Simulation summary

BiS2 (C2/m), (001) facet, 13.2 Å thick
functional: WC
EA: 3.80 eV

Li (Fm-3m), (001) surface, 6.5 Å film
functional: revPBE
DOS within ~0.2 eV of EF: 0.606 states/eV per atom

WSe2, Mo-for-W substitution in a sheet, sublattice concentration 1/12
functional: SevenNet-l3i5 (machine-learned potential)
substitution energy: -0.35 eV

Heusler Pd2LiGe, (110) facet, 6.4 Å thick
functional: PBEsol
surface energy σ: 1.03 J m⁻²

AlAs (Cmc21), neutral Al monovacancy, (10-10) biaxial strain ε = -1%, 32-atom cell, Al-rich limit
functional: PET-OMat-S (machine-learned potential)
E_f: 3.96 eV

MoN (P63/mmc), neutral Mo monovacancy (site 2 of 2), supercell size: 32 atoms
functional: AM05
DOS within ~0.4 eV of EF: 0.410 states/eV per atom

TiO2, (100) film, about 9 Å thick, with Se for the outermost O
functional: PBEsol
remark: doubtful
DOS within ~0.2 eV of EF: 0.336 states/eV per atom

ordered Zr0.5Hf0.5O2 (Pmmn), (010) facet, 7.1 Å thick
functional: r2SCAN
calculated direct gap Eg,dir: 4.108 eV

wurtzite AlP (P63mc), (10-10) surface, 16.7 Å film
functional: r²SCAN+D4
surface energy σ: 1.03 J m⁻²

anatase-type IrO2, (110) facet, 5.5 Å thick
functional: r²SCAN+D3(BJ)
VBM depth below vacuum: 5.79 eV

rhombohedral Sb (R-3m), (0001) facet, 18.4 Å thick
functional: PBEsol
surface energy σ: 0.28 J m⁻²

InSc2N3 (Immm), (010) facet, 6.8 Å thick
functional: PBE
remark: doubtful: it includes the strain energy of another functional's geometry
surface energy σ: 0.98 J m⁻²

ordered Cs0.5Rb0.5BaI3 (Pmn21)
functional: vdW-DF-C09
calculated Eg: 3.94 eV

Pb3SSeTe (P3m1), (11-20) facet, 6.6 Å thick
functional: r2SCAN
EA: 3.92 eV

CsAsSe2 (P21/c), neutral As monovacancy (site 1 of 2), 32-atom host supercell, chemical potentials taken from the elemental phases
functional: PBEsol+D3
remark: doubtful: it includes the strain energy of another functional's geometry
E_f: 1.29 eV

MgGeO3 (C2/m), (100) facet, 12.4 Å thick
functional: HSE06
calculated Eg: 4.75 eV
measured: bulk MgGeO3 (Pbca): optical gap 5.68 eV (polycrystal, 295 K, diffuse reflectance)

Ti4ZrHf2N7 (I4mm), Cl-for-N substitution (site 5 of 7), 14.3% Cl-doped
functional: PBE
DOS within ~0.4 eV of EF: 0.416 states/eV per atom

Pt3Pd5GeSi7 (Pm)
functional: PBEsol
average distance d_avg from Pt to the 10 nearest atoms: 2.660 angstrom
average distance d_avg from Pd to the 10 nearest atoms: 2.666 angstrom

Sm2O2Te (I4/mmm)
functional: r2SCAN
magnetic moment per atom: 2.00 Bohr magnetons per atom

NaO (P-62m)
functional: PBEsol
V/N: 12.3 A^3/atom
measured: volume 12.48 Å³/atom (diffraction)

Al2TaNbO8 (Cm)
functional: PBEsol
V/N: 11.8 A^3/atom

C15 Pt2Sr, neutral Sr monovacancy, 24-atom supercell, Pt-rich conditions
functional: TPSS
remark: doubtful: it includes the strain energy of another functional's geometry
E_f: -0.08 eV

Zr3CN2 (Immm)
functional: optB88-vdW
DOS within ~0.2 eV of EF: 0.294 states/eV per atom

ordered Ga0.75Al0.25As (R3m), (11-20) facet, 4.0 Å thick
functional: r2SCAN
remark: doubtful: it includes the strain energy of another functional's geometry
surface energy σ: 0.60 J m⁻²